Formula	Space group	System	Method	Remark	Result	measured
Sn₃As₂P	C2/m, monoclinic	-	rVV10	-	modulus of rigidity (Hill average) 19.79 GPa; Young's modulus (Voigt–Reuss–Hill average) 49.56 GPa; highest zone-center phonon frequency of the computed cell 272.6 cm⁻¹; mixing enthalpy with respect to C2/m SnP and C2/m SnAs 3.409 meV per atom; Poisson's ratio (Voigt–Reuss–Hill average) 0.252	-
NiAg₂Si	I-4m2, tetragonal	-	PBEsol	doubtful: the cell is unstable against strain in DFT	C11 -215.9 GPa; C12 511.1 GPa; C13 145.2 GPa; C33 168.8 GPa; C44 20.59 GPa	-
orthorhombic iron disulphide	-	-	PET-OMAD-S (machine-learned potential)	without LO-TO splitting	highest Γ-point phonon frequency 458 cm⁻¹	highest zone-centre phonon = 455 cm⁻¹ (Raman scattering)
Na₂HgSnS₄	I-4, tetragonal	-	PBEsol	-	mean high-frequency relative permittivity 5.110; n∞ (orientational average) 2.260	-
WPd₂	I4/mmm, tetragonal	-	HSE06	-	electronic DOS in a window of about ±0.2 eV centered on the Fermi energy 0.368 states/eV per atom; ⟨vF⟩ 2.658 10⁵ m/s	-
BaCaS₂	R-3m, rhombohedral	-	PBEsol	without LO-TO splitting	highest Γ-point phonon frequency 244 cm⁻¹	-
W₈SiGe₃	P422, tetragonal	-	HSE06	-	electronic DOS in a window of about ±0.4 eV centered on the Fermi energy 0.520 states/eV per atom; modulus of rigidity (Hill average) 94.53 GPa; Young's modulus (Voigt–Reuss–Hill average) 255.2 GPa; C11 385.0 GPa; C12 276.5 GPa; C13 204.7 GPa	-
CaAuZn₂Si	I4mm, tetragonal	-	LDA	-	lowest zone-centre optic mode frequency (negative when imaginary) 88.23 cm⁻¹	-
MnPd₂Pt	P4/mmm, tetragonal	-	PBEsol	-	longitudinal sound speed in the polycrystalline material 4.816 km/s; S-wave velocity of the polycrystalline material 2.464 km/s; θD^el 338.5 K	-
MgGa2SiN4	I-42m	+3% biaxial strain in the (001) plane	LDA	-	computed band gap 2.65 eV	-
L21 HfCo₂Ga	-	-	HSE06	doubtful; without LO-TO splitting	highest Γ-point phonon frequency 210 cm⁻¹	-
brookite titania	-	-	HSE06	-	computed band gap 3.91 eV	band gap = 3.2 eV (brookite, approximate)
Y3Zn2	Cmmm	-	SOGGA	-	formation enthalpy -0.20 eV/atom	-
thortveitite-type In2Ge2O7	C2/m	+1% biaxial strain in the (001) plane	r2SCAN	without LO-TO splitting	highest Γ-point phonon frequency 1011 cm⁻¹	-
NiAgSn	I4/mmm	-	r2SCAN	without LO-TO splitting	highest Γ-point phonon frequency 203 cm⁻¹	-
AsSeBr	R3m, rhombohedral	-	PET-OMat-S+D3(BJ) (machine-learned potential)	-	modulus of rigidity (Hill average) 7.09 GPa; Young's modulus (Voigt–Reuss–Hill average) 18.77 GPa; C11 62.78 GPa; C12 18.07 GPa; C13 6.72 GPa; C33 14.47 GPa	-
GeSb₂S₂Te₂	R3m, rhombohedral	-	revTPSS	doubtful: it includes the strain energy of another functional's geometry	formation enthalpy -0.16 eV/atom	-
SnSi₆C	P-42m, tetragonal	(001) biaxial strain, ε = +2.4%	HSEsol	-	cell volume per atom 18.8 Å^3/atom	-
MgZn₄Te₅	I-4m2, tetragonal	-	PBEsol+U	-	cell volume per atom 28.5 Å^3/atom	-
AgLa₂	P4/mmm, tetragonal	-	MACE-MPA-0 (machine-learned potential)	-	cell volume per atom 30.8 Å^3/atom	-
Hf₄Ir₄Bi₃Sb	P-43m, cubic	-	r²SCANh	-	mixing enthalpy with respect to F-43m HfIrSb and F-43m HfIrBi 1.259 meV per atom	-
HfTi₂C₂N	P3m1, trigonal	-	PBEsol	-	B0 265 GPa	-
vacancy-ordered double perovskite rubidium hexachlorostannate(IV)	Fm-3m, cubic	-	r2SCAN	-	computed band gap 3.05 eV	optical gap = 4.42 eV (powder, diffuse reflectance)
Pb₅Se₄Te	C2/m, monoclinic	-	GFN1-xTB (tight binding)	-	B0 96 GPa	-